Simulation summary

thallium telluride Tl₅Te₃ (I4/mcm) by r2SCAN+rVV10 => mean atomic volume 33.1 Å³/atom [expt.: volume 31.37 Å³/atom (diffraction)]
CaNi2Al3 (P6/mmm) by DFT-PBEsol => E_form -0.47 eV per atom
BaPt₂Al₂ intermetallic (I4/mmm) by DFT-PBEsol => total magnetic moment per atom 0.00 μ_B/atom
Nd₂CBr₂ (P3̄m1) by r2SCAN+rVV10 => mean atomic volume 26.4 Å³/atom
RbLiSiF6 (F-43m) by DFT-r2SCAN => low-frequency dielectric constant 13.1
iridium platinum boride Ir₃PtB (P3m1) by DFT-r2SCAN => mean atomic volume 13.0 Å³/atom
ordered Hf₀.₅Zr₀.₅Tc (Fm3̄m) by isotropic Eliashberg theory in r2SCAN => Tc (isotropic Migdal–Eliashberg) 0.3 K
titanium aluminum boride Ti₂AlB₂ (P6̄m2) by DFT-PBEsol => e-ph-limited resistivity at 300 K, minimised over current direction 11.38 uOhm cm, electrical resistivity anisotropy ratio (max/min) 2.80, electrical resistivity of a square nanowire 8 nm wide at 300 K 22.2 uOhm cm
palladium boride Pd₂B (Pnnm) by DFT-r2SCAN => hyperbolic bandwidth 0.00 eV, CIE 1976 a,b chroma 4, L* value 70, a* (redness/greenness) -2, b* component in CIE L*a*b* color space -3, smallest principal plasma frequency ħω_p 4.15 eV
GeOsS (Pmn2₁) by DFT-r2SCAN => r2SCAN high-frequency relative permittivity 17.15
rock-salt CaTe (Fm-3m) by r2SCAN+rVV10 => pressure coefficient of the mean refractive index 15.32 10⁻³ per GPa, maximum stress-optic constant C 9.59 per TPa, maximum acousto-optic figure of merit M2 for longitudinal waves 10.46 10⁻¹⁵ s³/kg, max. Brillouin FOM (n⁷p²/ρv) 446 10⁻⁹ m² s/kg
YP12I3 (P-1) by r2SCAN+rVV10 => E_form -0.38 eV per atom
strontium osmium boride Sr₂Os₃B₅ (C2) by DFT-r2SCAN => fraction of incident solar radiation absorbed by a flat surface 59 %, plasmonic quality factor −ε1/ε2 at 532 nm 0.00, reflectance R at λ = 532 nm 39 %, visible light transmittance of a film 10 nm thick 36 %, reflectivity difference ΔR between polarisations at λ = 532 nm 6 points
Ti₂MnBe intermetallic (Fm3̄m) by DFT-r2SCAN => total magnetic moment per atom 0.00 μ_B/atom
BaNi(O₂)₂ (Immm) by r2SCAN+U+rVV10 => theoretical density 4.52 g/cc, energy above the convex hull of competing phases 433 meV/atom
lithium radium lanthanum chloride LiRaLaCl₆ (P3) by r2SCAN+rVV10 => theoretical density 4.20 g/cc, energy above the convex hull of competing phases 53 meV/atom, cohesive energy 4.40 eV per atom
LaPd₂Ga₂ intermetallic (P4/nmm) by DFT-r2SCAN => E_form -0.87 eV per atom
NbP2O7 (P-1) by DFT-r2SCAN => mean atomic volume 15.8 Å³/atom [expt.: NbP2O7 (Pa-3): volume 13.20 Å³/atom (diffraction)]
barium holmium copper oxide BaHoCu₂O₅ (P4/mmm) by DFT-r2SCAN (remark: 4f moments left out) => maximum atomic magnetic moment μ_max 0.64 Bohr magnetons, saturation magnetisation μ_0M_s 0.00 T, absolute DOS spin polarization at EF 0.0 %, magnetic energy difference ΔE = E_other − EFM (lowest-energy other order) -70 meV per magnetic atom
Na2HgO2 (I4/mmm) by r2SCAN, of the electrons alone, at long wavelengths => refractive index 1.858, birefringence 0.185
Ac2BiSbO2 (P-4m2) by r2SCAN+rVV10 => theoretical density 8.48 g/cc, energy above the convex hull of competing phases 31 meV/atom, cohesive energy 5.54 eV per atom, electronic DOS g(EF) 0.18 per eV per atom
lithium iron iridium phosphide LiFe₂Ir₂P₁₂ (C2/m) by DFT-r2SCAN => E_form -0.56 eV per atom
cubic perovskite KMgH₃ by rev-vdW-DF2 => mean atomic volume 12.7 Å³/atom [expt.: volume 13.04 Å³/atom (diffraction)]
MgBe2N2 (P-3m1) by DFT-r2SCAN => theoretical density 3.09 g/cc, energy above the convex hull of competing phases -93 meV/atom, cohesive energy 4.99 eV per atom